{"compound": "Tb4Ni3Bi8", "space_group": "P-4m2", "method": "PBE", "cell length a [angstrom]": 4.532, "cell length c [angstrom]": 18.88}
{"compound": "KCo2In9", "space_group": "P6/mmm", "system": "2 GPa", "method": "PBE", "cell length a [angstrom]": 8.771, "cell length c [angstrom]": 4.224, "calculated density [g/cm³]": 7.024, "mean distance to the closest neighbouring atom [angstrom]": 2.791, "min. In–1NN distance [angstrom]": 2.532, "longest center-to-vertex distance in the In coordination polyhedron [angstrom]": 3.283, "measured": "KCo2In9 (P6/mmm) at ambient pressure: a = 8.791, c = 4.236 Å (293 K, diffraction)"}